Computed values

antifluorite Rb2Te [Fm-3m] by DFT-r2SCAN => volumetric mass density 3.163 g/cm^3, nearest-neighbor distance averaged over all atoms 3.706 angstrom, lattice constant a 8.558 angstrom, Te-site bond length averaged over the 8 nearest neighbours 3.706 angstrom; vs observed: a = 8.49 Å (powder); Rb2Te (phase not stated): density 3.62 g/cm³ (pycnometric)
YCoAl2 [Cmcm, no. 63] by DFT-r2SCAN => volumetric mass density 4.748 g/cm^3, nearest-neighbor distance averaged over all atoms 2.535 angstrom, lattice constant a 4.006 angstrom, b-axis length 10.12 angstrom, cell length c 6.964 angstrom, Co-site bond length averaged over the 9 nearest neighbours 2.626 angstrom
dipotassium disulfide (KS) [P6_3/mmc, no. 194] by DFT-HSE06 => volumetric mass density 1.921 g/cm^3, nearest-neighbor distance averaged over all atoms 2.692 angstrom, lattice constant a 5.077 angstrom, cell length c 11.02 angstrom, d_avg (S site to first-shell neighbours) 2.133 angstrom; vs observed: KS (P-62m): density 1.973 g/cm³
MnCu [P4/mmm, no. 123] by DFT-PBEsol => volumetric mass density 8.381 g/cm^3, nearest-neighbor distance averaged over all atoms 2.483 angstrom, lattice constant a 2.483 angstrom, cell length c 3.809 angstrom, Cu-site bond length averaged over the 12 nearest neighbours 2.554 angstrom